Crystal  Space group  Method  Remark  Result  lab value
GaCd2AgSe2S2  Cm, #8  hybrid DFT (HSE06)  -  computed lowest direct bandgap 0.98 eV  -
AlSiO3  P-31m, #162  hybrid DFT (HSE06)  -  computed lowest direct bandgap 7.20 eV  -
CdMgO2  Pna2_1, #33  hybrid DFT (HSE06)  -  computed lowest direct bandgap 2.90 eV  -
InSbBr6  C2, #5  hybrid DFT (HSE06)  -  computed lowest direct bandgap 3.35 eV; computed band gap including spin-orbit coupling 2.81 eV  -
In2AsP  P-4m2, #115  B3LYP  -  computed lowest direct bandgap 0.66 eV; computed band gap including spin-orbit coupling 0.57 eV; density ρ 4.93 g cm⁻³; formation energy with respect to competing phases 7 meV atom⁻¹  -
ZrCuTlS3  Cmcm, #63  hybrid DFT (HSE06)  -  computed lowest direct bandgap 1.57 eV; computed band gap including spin-orbit coupling 1.54 eV  -
GaMg2AgSe4  Pmn2_1, #31  hybrid DFT (HSE06)  -  computed lowest direct bandgap 2.60 eV  -
CuTbOSe  P4/nmm, #129  hybrid DFT (HSE06)  4f levels left out  computed lowest direct bandgap 2.42 eV; computed band gap including spin-orbit coupling 2.35 eV  -
InHg2CuSe4  Cm, #8  hybrid DFT (HSE06)  -  computed lowest direct bandgap 0.24 eV; density ρ 6.85 g cm⁻³; formation energy with respect to competing phases 24 meV atom⁻¹  -
Sn2Te3  Pnma, #62  hybrid DFT (HSE06)  -  computed lowest direct bandgap 0.34 eV  -
Cd4TeS3  Pmn21  hybrid DFT (HSE06)  -  computed lowest direct bandgap 1.93 eV  -
BiMg3Sb  P3m1, #156  hybrid DFT (HSE06)  -  computed lowest direct bandgap 0.99 eV; computed band gap including spin-orbit coupling 0.00 eV  -
W4Gd2O15  P-1, #2  r²SCAN+U+rVV10  -  computed lowest direct bandgap 3.55 eV  -
BiBO3  P2_1/c, #14  r²SCANh  -  computed lowest direct bandgap 4.44 eV; density ρ 6.80 g cm⁻³; formation energy with respect to competing phases 0 meV atom⁻¹  -
BeCaTe2  I-42d, #122  hybrid DFT (HSE06)  -  computed lowest direct bandgap 2.49 eV; computed band gap including spin-orbit coupling 2.38 eV  -
TiHf2O6  P4_2/mnm, #136  hybrid DFT (HSE06)  -  computed lowest direct bandgap 4.36 eV  -
Ca3Bi2Te6  R-3m  r²SCANh  -  computed lowest direct bandgap 1.71 eV; density ρ 5.73 g cm⁻³; formation energy with respect to competing phases 15 meV atom⁻¹  -
orthorhombic SiS2  -  hybrid DFT (HSE06)  -  computed lowest direct bandgap 4.21 eV  -
Sn2Zn2Sb3As  C2, #5  hybrid DFT (HSE06)  -  computed lowest direct bandgap 0.46 eV  -
In6Se7  P2_1/m, #11  HSEsol  -  computed lowest direct bandgap 0.28 eV; density ρ 6.28 g cm⁻³; formation energy with respect to competing phases 36 meV atom⁻¹  smallest direct gap = 0.81 eV (20 K, microthermoreflectance)
LuBiO3  R3c  hybrid DFT (HSE06)  -  computed lowest direct bandgap 4.64 eV; computed band gap including spin-orbit coupling 4.08 eV; density ρ 9.11 g cm⁻³; formation energy with respect to competing phases 45 meV atom⁻¹  -
alpha-V2O5  Pmmn, #59  hybrid DFT (HSE06)  -  computed lowest direct bandgap 3.74 eV  smallest direct gap = 2.3 eV (powder, diffuse reflectance)
NaGe2N3  Cmc2_1, #36  hybrid DFT (HSE06)  -  computed lowest direct bandgap 4.17 eV; computed band gap including spin-orbit coupling 4.04 eV; density ρ 4.79 g cm⁻³; formation energy with respect to competing phases -143 meV atom⁻¹  -
vacancy-ordered double perovskite Cs2TeCl6  -  hybrid DFT (HSE06)  -  computed lowest direct bandgap 3.59 eV  -
Bi2WO6  Pca21  DFT (r2SCAN)  -  computed lowest direct bandgap 2.57 eV  -
quartz-type BPO4  P3_121, #152  hybrid DFT (HSE06)  -  computed lowest direct bandgap 9.50 eV  -
chalcopyrite GaCuTe2  -  hybrid DFT (HSE06)  -  computed lowest direct bandgap 1.32 eV; computed band gap including spin-orbit coupling 1.07 eV  band gap = 1.24 eV (chalcopyrite, direct), band gap = 1.23 eV (chalcopyrite)
Ba2AgScO4  P4/mmm  hybrid DFT (HSE06)  -  computed lowest direct bandgap 3.30 eV  -
Na2BO4H4Cl  P4/nmm, #129  DFT (r2SCAN)  -  computed lowest direct bandgap 5.53 eV  -
Na3HgF7  P1  hybrid DFT (HSE06)  -  computed lowest direct bandgap 1.36 eV  -
bridgmanite (MgSiO3)  Pnma  DFT (r2SCAN)  -  computed lowest direct bandgap 6.98 eV  MgSiO3 (enstatite, Pbca): band gap = 8.8 eV (300 K, normal-incidence specular reflectance)
ZnNa2SiO4  Pc, #7  r²SCAN+rVV10  -  computed lowest direct bandgap 4.06 eV  -